Calculated properties

AgTi₂ [I4/mmm], -1.5% [001] uniaxial strain / WC (remark: without LO-TO splitting) / highest Γ-point phonon frequency: 301 1/cm
SnTi₃ [Cmcm] / vdW-DF-C09 / near-Fermi-level density of states (DOS, window half-width ≈ 0.2 eV): 0.966 states/eV per atom
Au₄BC [P4/mmm] / OFR2 / heat of formation: 1.1 eV per atom
Sc4S7O [Cm] / SevenNet-0 (machine-learned potential) (remark: doubtful: it relaxed to a cell whose proportions differ from the given one's by over 8%) / transverse acoustic velocity vT in polycrystalline form: 2.518 km/s / Debye temperature derived from elastic moduli: 317.4 K
Al₃Ga₂InP₆ [P3m1] / LDA / average electron effective mass: 0.15 m_e
BeCdO₂ [Pmn2₁] / r2SCAN / mean atomic volume: 10 A^3/atom
Ta5Mo2 [R-3m] / vdW-DF2 / near-Fermi-level density of states (DOS, window half-width ≈ 0.2 eV): 1.081 states/eV per atom
GaNi₂Pd [P4/mmm], +0.8% equibiaxial strain in (110) / revTPSS / near-Fermi-level density of states (DOS, window half-width ≈ 0.2 eV): 0.758 states/eV per atom / ⟨vF⟩: 2.778 10⁵ m/s / spin polarization near EF: -58.98 % / maximum spin magnetic moment on a single atom: 0.398 Bohr magnetons
silicon-III, -2.4% (001) biaxial strain, out-of-plane dimension fixed / GFN1-xTB (tight binding) / calculated bandgap energy: 0.0 eV [experimental value: unstrained Si (Ia-3): band gap 0.03 eV (far-infrared transmission)]
Ca₄Ga₆O₁₃ [I4̄3m] / MACE-MPA-0 (machine-learned potential) / bulk modulus: 81 GPa
Ni₅V [P4/mmm] / TM / heat of formation: -0.1 eV per atom
Cd3ZnSe3Te [Cm], at 4.5 GPa / PBEsol / lowest zone-center optical phonon frequency (negative if imaginary): 13.09 1/cm
pyrochlore-type scandium disilicate, pressure: 4 GPa / rigid-ion Morse (force field) (remark: without LO-TO splitting) / highest Γ-point phonon frequency: 954 1/cm
AlAs₃In₄Sb₂ [R3m], +1.5% equibiaxial strain in (0001) / r2SCAN / unit-cell edge length a: 4.449 Å / c-axis length: 53.53 Å / ρ: 5.181 g/cm3 / average distance from each atom to its closest neighbor: 2.668 Å / shortest As–neighbor distance in the first coordination shell: 2.639 Å / maximum distance from As to its first-shell neighbors: 2.697 Å
AgInRuH6 [P312] / r2SCAN / directionally averaged hole effective mass (harmonic mean): 0.604 m_e
Al₄AsNP₂ [Pm] / GFN1-xTB (tight binding) / Hill shear modulus: 34.13 GPa / Young's modulus (Voigt–Reuss–Hill average): 88.30 GPa / polycrystalline Poisson's ratio ν (Hill average): 0.294 / Vickers hardness (empirical model): 5.153 GPa / polycrystalline longitudinal elastic wave velocity vl: 6.433 km/s / transverse acoustic velocity vT in polycrystalline form: 3.477 km/s
AlAsGaSb [P3m1], pressure: 8 GPa / HSE06 / calculated bandgap energy: 1.1 eV
TiPtS3Se [P3m1], -0.8% biaxial strain in the (0001) plane / HISS+SOC / calculated bandgap energy: 0.8 eV
Be₂P₄SiSn [I4̄], +3% equibiaxial strain in (001) / optB86b-vdW / ΔE vs. the undeformed cell: 14.69 meV per atom / average in-plane stress (σxx + σyy)/2 (tensile > 0): 4.145 GPa
Al₃O₆Y [R3], +2.25% [0001] uniaxial strain / r2SCAN (remark: without LO-TO splitting) / highest Γ-point phonon frequency: 755 1/cm
Se₆Sn₂Zr [R3̄] / HSE06+D3(BJ) / calculated smallest direct gap: 1.015 eV
N₄NbTi₂Zr [Pmm2] / mBEEF / near-Fermi-level density of states (DOS, window half-width ≈ 0.2 eV): 0.446 states/eV per atom
Ge₂RhSiSr [I4mm] / PBEsol / heat of formation: -0.6 eV per atom
HfI₆V [C2/m], +0.75% equibiaxial strain in (0001) / rVV10 / mean atomic volume: 37 A^3/atom